Calculated properties

Nb2CuAg3 (P-6m2)
functional: PBEsol
longitudinal sound velocity v_l (polycrystalline): 5.121 km/s
polycrystalline transverse sound velocity: 2.701 km/s
θ_D from the mean sound velocity: 357.7 K

CrCu₃Se₄ (P4̄3m)
functional: MACE-MPA-0 (machine-learned potential)
longitudinal sound velocity v_l (polycrystalline): 2.941 km/s
polycrystalline transverse sound velocity: 1.706 km/s
θ_D from the mean sound velocity: 197.6 K

Ba₂Al₃NiGe₄ (C222)
functional: r2SCAN
remark: doubtful: it relaxed to a cell whose proportions differ from the given one's by over 8%
longitudinal sound velocity v_l (polycrystalline): 4.005 km/s
polycrystalline transverse sound velocity: 2.079 km/s
θ_D from the mean sound velocity: 244.9 K

hexagonal close-packed strontium
functional: r2SCAN
longitudinal sound velocity v_l (polycrystalline): 2.863 km/s
polycrystalline transverse sound velocity: 1.607 km/s
θ_D from the mean sound velocity: 138.3 K
expt.: Sr (Fm-3m): transverse speed of sound = 1.45 km/s, Debye temperature = 147 K (0 K, calorimetric); Sr (α (Cu type, fcc), Fm-3m): longitudinal speed of sound = 2780 m/s

MgZnSi (F4̄3m)
functional: PET-OMAD-S (machine-learned potential)
longitudinal sound velocity v_l (polycrystalline): 5.383 km/s
polycrystalline transverse sound velocity: 2.624 km/s
θ_D from the mean sound velocity: 337.9 K

ordered RbCl₀.₂₅Br₀.₇₅ (Pm3̄m)
functional: PET-MAD-S 1.6 (machine-learned potential)
longitudinal sound velocity v_l (polycrystalline): 2.740 km/s
polycrystalline transverse sound velocity: 1.583 km/s
θ_D from the mean sound velocity: 152.5 K

Pt₄TiGa₃Ge₄ (P4̄3m)
functional: MACE-MPA-0 (machine-learned potential)
longitudinal sound velocity v_l (polycrystalline): 3.656 km/s
polycrystalline transverse sound velocity: 1.549 km/s
θ_D from the mean sound velocity: 198.3 K

Li3Rh6SiGe2 (Immm)
functional: HSE06
longitudinal sound velocity v_l (polycrystalline): 6.190 km/s
polycrystalline transverse sound velocity: 3.522 km/s
θ_D from the mean sound velocity: 506.6 K

CaLaAuCu (F4̄3m)
functional: PET-OMAD-S (machine-learned potential)
longitudinal sound velocity v_l (polycrystalline): 3.364 km/s
polycrystalline transverse sound velocity: 1.682 km/s
θ_D from the mean sound velocity: 196.0 K

MnRuCoAl (F4̄3m)
functional: HSE06
remark: doubtful
longitudinal sound velocity v_l (polycrystalline): 5.526 km/s
polycrystalline transverse sound velocity: 3.102 km/s
θ_D from the mean sound velocity: 430.8 K

MgScIrRh (F4̄3m)
functional: PET-OMAD-S (machine-learned potential)
longitudinal sound velocity v_l (polycrystalline): 4.923 km/s
polycrystalline transverse sound velocity: 2.657 km/s
θ_D from the mean sound velocity: 355.2 K

RbNa2P (Fm-3m)
functional: MACE-MPA-0+D3(BJ) (machine-learned potential)
longitudinal sound velocity v_l (polycrystalline): 4.355 km/s
polycrystalline transverse sound velocity: 2.421 km/s
θ_D from the mean sound velocity: 280.6 K

NiSn2 (Fm-3m)
functional: PBEsol
longitudinal sound velocity v_l (polycrystalline): 4.142 km/s
polycrystalline transverse sound velocity: 2.056 km/s
θ_D from the mean sound velocity: 253.9 K

Mg₂Cd₂SeS₃ (Imm2)
functional: PBEsol
longitudinal sound velocity v_l (polycrystalline): 5.267 km/s
polycrystalline transverse sound velocity: 2.952 km/s
θ_D from the mean sound velocity: 364.3 K

Co₇In (Fm3̄m)
functional: PET-OMat-S (machine-learned potential)
longitudinal sound velocity v_l (polycrystalline): 5.391 km/s
polycrystalline transverse sound velocity: 2.817 km/s
θ_D from the mean sound velocity: 409.4 K

NaPd₂H (Fd3̄m)
functional: optB88-vdW
longitudinal sound velocity v_l (polycrystalline): 3.820 km/s
polycrystalline transverse sound velocity: 1.525 km/s
θ_D from the mean sound velocity: 202.8 K

ScAuIn (F4̄3m)
functional: PET-OMAD-S (machine-learned potential)
longitudinal sound velocity v_l (polycrystalline): 3.740 km/s
polycrystalline transverse sound velocity: 1.714 km/s
θ_D from the mean sound velocity: 204.0 K

NbZrMo4 (F-43m)
functional: MACE-MPA-0 (machine-learned potential)
longitudinal sound velocity v_l (polycrystalline): 5.669 km/s
polycrystalline transverse sound velocity: 2.801 km/s
θ_D from the mean sound velocity: 359.7 K

Mo₃Cu (Pm3̄n)
functional: PET-OMat-S (machine-learned potential)
longitudinal sound velocity v_l (polycrystalline): 5.207 km/s
polycrystalline transverse sound velocity: 2.266 km/s
θ_D from the mean sound velocity: 310.0 K

Au₃VTe₄ (P4̄3m)
functional: PET-OMAD-S (machine-learned potential)
longitudinal sound velocity v_l (polycrystalline): 2.339 km/s
polycrystalline transverse sound velocity: 1.350 km/s
θ_D from the mean sound velocity: 143.4 K

Ta₅NbC₃ (Cm)
functional: PBEsol
longitudinal sound velocity v_l (polycrystalline): 5.841 km/s
polycrystalline transverse sound velocity: 3.251 km/s
θ_D from the mean sound velocity: 451.4 K

Ag₂Al₂TeSe₃ (Pm)
functional: PBEsol
longitudinal sound velocity v_l (polycrystalline): 3.694 km/s
polycrystalline transverse sound velocity: 1.753 km/s
θ_D from the mean sound velocity: 198.7 K

Ru4AlGe3 (Im-3m)
functional: LDA
longitudinal sound velocity v_l (polycrystalline): 6.077 km/s
polycrystalline transverse sound velocity: 3.080 km/s
θ_D from the mean sound velocity: 436.5 K

HgIn2TeSe3 (Cm)
functional: HSE12
longitudinal sound velocity v_l (polycrystalline): 3.004 km/s
polycrystalline transverse sound velocity: 1.663 km/s
θ_D from the mean sound velocity: 175.4 K